Simulation summary

1. Mo9Se11 (P63/m): DFT-r2SCAN cell volume per atom 24.1 Å³/atom; vs experimental value: volume 23.29 Å³/atom (293 K, diffraction)
2. NiSb2O4 (P42/mbc), ion: Cu, by: interstitial, directions: 1: a search for hops corrected in HSE06 (with a learned potential, which alone relaxed some or all structures) (remark: here with no correction for the supercell's size) HSE06-calculated migration energy Em of Cu_i along the easiest route 0.319 eV
3. monoclinic AlIn3N4 (Cm): an optimally tuned hybrid (PBE-based) tuned short-range exact-exchange admixture 17.7 %, spread of the Wannier function used for tuning 2.13 Å²
4. rosiaite-type lead metaantimonate, wavelength: 254: DFT-HSE06 HSE06 refractive index at 254 nm 2.41, HSE06 birefringence at 254 nm 0.229
5. Tl2Cu2GeSe4 (Ibam): r2SCAN+rVV10 E_form -0.34 eV atom⁻¹
6. α-Zn2BaAs2 (Pnma), face: (1 0 0): a learned potential, on slabs that it relaxed and DFT didn't average surface energy of the equilibrium crystal shape from slabs relaxed with a machine-learned potential rather than DFT 0.81 J/m2, relative area of the predominant {hkl} family on the equilibrium crystal shape (ECS), from MLIP-optimized slabs without DFT reoptimization 24 %, flatness of the equilibrium crystal shape from slabs relaxed with a machine-learning potential rather than DFT 1.01, equilibrium crystal shape (ECS) elongation from MLFF-relaxed slabs without DFT relaxation 1.018, sphericity of the equilibrium crystal shape from slabs relaxed with a machine-learning potential rather than DFT 0.96, relative area of the {100} form in the equilibrium morphology (slabs optimised with a machine-learning force field, not by DFT) 0.00 %
7. tetragonal Ga2SiS (I-42d), (2 1 1) face: r2SCAN+rVV10 surface energy 0.92 J/m2
8. Gd2Ni2Al (Immm): r2SCAN+rVV10 incompressibility 94 GPa
9. trigonal molybdenum sulfide selenide (MoSeS) (P-3m1), Nb_Mo: the study of a defect in HSE06 (with r2SCAN+rVV10's lattice and size correction) HSE06 defect acceptor level above the VBM 0.25 eV, distance of the deepest charge transition level from the closer band edge, calculated with HSE06 0.25 eV
10. Rb5TlSe4 (Pmmn): r2SCAN+rVV10 E_form -1.07 eV atom⁻¹
11. cubic W5Ta3 (Im-3m), N_i: revTPSS single-atom nitrogen binding energy in the host 0.44 eV, relaxation volume of one N interstitial 7.4 Å^3, net cell magnetic moment change ΔM for one added N atom 0.00 Bohr magnetons
12. bct tin (I4/mmm): DFT-r2SCAN magnetization M 0.00 μB/atom
13. monoclinic In2SiTe6 (C2/c), (2 2 -1) face: DFT-r2SCAN (remark: perhaps lowered by a distortion) surface energy 0.17 J/m2
14. rhombohedral Pt7Ca8SiF48 (R-3): r2SCAN0 E_form -2.83 eV atom⁻¹
15. cubic trivanadium silicide: DFT-r2SCAN shear modulus μ 87 GPa, elastic modulus (E) 228 GPa; vs experimental value: Young's modulus 213 GPa (ultrasonic)
16. hexagonal InY3N2 (P63/mmc): DFT-r2SCAN E_form -1.47 eV atom⁻¹